DFT results

r²SCAN run on Ca2ZnP2 (Cmc21) finished: net spin moment = 0.00 μ_B/atom
HSE06 run on Sb2Te2Se (R3m, rhombohedral) finished: calculated E_gap = 0.69 eV; vs measured: Sb2Te2Se (alloy, R-3m): band gap = 0.38 eV (4.2 K, infrared transmission)